DFT results

orthorhombic Ga$_{2}$AlAs$_{3}$ (Imm2), uniaxial [010] strain of +1.6% by GGA-PBEsol => E$_{strained}$ − E$_{unstrained}$ 1.915 meV/atom, tension-positive uniaxial stress 1.675 GPa
Ge-II by GFN1-xTB (tight binding) => mean atomic volume 19.2 Å^3/atom [experiment: Ge (Fd-3m): volume 22.64 Å³/atom (298 K, diffraction)]
monoclinic BaCrSiO$_{5}$ (C2/c) by PBE+U => cell parameter a 6.892 Å, unit-cell edge length b 9.190 Å, lattice constant c 7.165 Å, cell angle beta (conventional cell) 113.5 deg
VW2 (Fmmm), +1.6% biaxial strain in the (001) plane by MACE-MPA-0 (machine-learned potential) => E$_{strained}$ − E$_{unstrained}$ 11.63 meV/atom, mean in-plane stress σ$_{∥}$ (positive = tensile) 7.358 GPa